DFT results

[TPSS] rutile ruthenium oxide, strained +6.75% in shear between [100] and [001]: electronic density of states near the Fermi level (within about 0.2 eV) = 0.547 states/eV per atom
[r²SCAN+rVV10] Ta₄N₅ (I4/m): electronic density of states near the Fermi level (within about 0.2 eV) = 0.163 states/eV per atom
[r²SCAN] LaGdGeN2O2 (P3m1): harmonic average of the effective mass of holes over crystal directions = 2.539 m_e, maximum local spin moment = 6.754 μB
[sX-LDA] Hf3Ta2TiN6 (P3m1): theoretical electronic band gap = 0.0 eV
[rigid-ion Morse (force field)] SnAl₂MgO₆ (P3̄m1) (remark: doubtful: it relaxed to a cell whose proportions differ from the given one's by over 8%): GH = 76.44 GPa, Young's modulus (Voigt–Reuss–Hill average) = 195.9 GPa, stiffness matrix element C11 = 317.6 GPa, stiffness matrix element C12 = 132.4 GPa, stiffness matrix element C13 = 111.0 GPa, stiffness matrix element C33 = 139.0 GPa
[r²SCAN] GaInNb₄C₂ (P6̄m2), -2.4% (0001) biaxial strain: atomic volume = 15 Å3/atom
[r²SCAN+D3(BJ)] MoW3SSe7 (P3m1): E_form = -0.7 eV/atom
[PBEsol+DMFT] W2MoSiC4 (P3m1), P3m1 order with 20% unlike pairs: largest lasting magnetic moment of any d shell in the paramagnetic regime = 0.176 μB, largest equal-time local magnetic moment of any d shell = 1.758 μB, mass enhancement m*/m = 1.067
[PET-OMAD-S+D3(BJ) (machine-learned potential)] AlScYN₃ (Imm2): atomic volume = 11 Å3/atom
[r²SCAN] VMg₃O₄ (Cmmm): E_form = -2.8 eV/atom
[HSE] Ti₃La₄O₁₂ (R3̄): theoretical Eg^dir = 4.534 eV; vs expt.: band gap = 3.9 eV (powder, diffuse reflectance)
[optPBE-vdW] Sn₂Cu₂AuNi₃ (Amm2): electronic density of states near the Fermi level (within about 0.2 eV) = 0.552 states/eV per atom